Simulation summary

compound; symmetry; case; theory; remark; theoretical band-gap energy [eV]; experiment
In2S3; R-3m; -1% [1-100] uniaxial strain; HSE06@PBE; -; 1.19; unstrained In2S3 (β, I41/amd): band gap = 2.0 eV (direct)
InY2N3; P-3m1; lattice parameters set to Sc2InN3 values; GGA-PBEsol; -; 0.98; -
ZrCrN2Cl; F222; lattice parameters set to VZrN2Cl values; GGA-PBEsol; -; 0.00; -
CuPt-ordered GaP0.5As0.5; R3m; under uniaxial strain of +2.4% in the [0001] direction, other dimensions fixed; PBEsol+SOC; -; 0.38; unstrained GaP0.5As0.5 (alloy, F-43m): band gap = 2.0 eV (300 K)
Nb3VN4; R-3m; under 15 GPa pressure; GGA-PBE; -; 0.00; -
hexagonal LaBr3; -; -1.2% equibiaxial strain in (0001); HSE06; -; 4.63; unstrained LaBr3 (P63/m): band gap = 5.9 eV
ordered Ga0.5Al0.5Sb; P-4m2; under 1 GPa pressure; HSE06@PBE; -; 0.93; -
HfO2; I41/amd; on the lattice of TiO2; PBE0; -; 6.90; unstrained HfO2 (phase not stated): band gap = 5.8 eV (approximate value)
SnGe2SiO8; Imm2; under 8 GPa pressure; GGA-PBEsol; -; 2.20; -
PbZrO3; P4mm; +2% biaxial strain in the (001) plane, other dimensions held; rev-vdW-DF2; -; 2.16; -
cubic NbRbO3; -; -; GW (G₀W₀@PBE); -; 2.09; -
Mn3TeO6; R-3; -2.25% equibiaxial strain in (11-20); mBJ; not the ground state; 1.80; Mn3TeO6 (R-3): optical gap = 2.6 eV (from a plot for an indirect gap, at room temperature, by diffuse reflectance, on a powder)
GaGeSbTe4; I-4m2; on the lattice of ScGeSbTe4; HSEsol; -; 0.00; -
Zr2HfS6; -; two-dimensional structure, in-plane uniaxial ε = +0.75%, ⊥ shortest lattice translation; LDA; -; 1.00; -
NiO; P4_2/mmc; -; revPBE; -; 0.00; NiO (rocksalt, Fm-3m): band gap = 4.2 eV
calcite-type ZnCO3; -; -1.2% [0001] uniaxial strain; HSE06@PBE; -; 5.88; -
InMg5; P-62m; -0.75% [0001] uniaxial strain; GGA-PBE; -; 0.00; -
β-PbO; -; -; GW (G₀W₀@PBEsol); -; 2.61; band gap = 2.5 eV (orthorhombic beta)
AgLi4Cl5; R-3m; +1% [11-20] uniaxial strain; GGA-PBE; -; 3.19; -
TaFePb2O6; Fm-3m; +3% [111] uniaxial strain; r²SCAN; not the ground state; 1.26; -
AlIn3Sb2P2; Amm2; lattice parameters set to In3AlAs2P2 values; r²SCANh; -; 1.04; -
Co2Mo; Fd-3m; -; r²SCAN+rVV10; -; 0.00; -
CoNa2GeO4; Pmn2_1; without spin polarization; GGA-PBEsol; doubtful; 0.00; -
SnMnSe3; R3; -2% [0001] uniaxial strain; HSE06; -; 0.00; -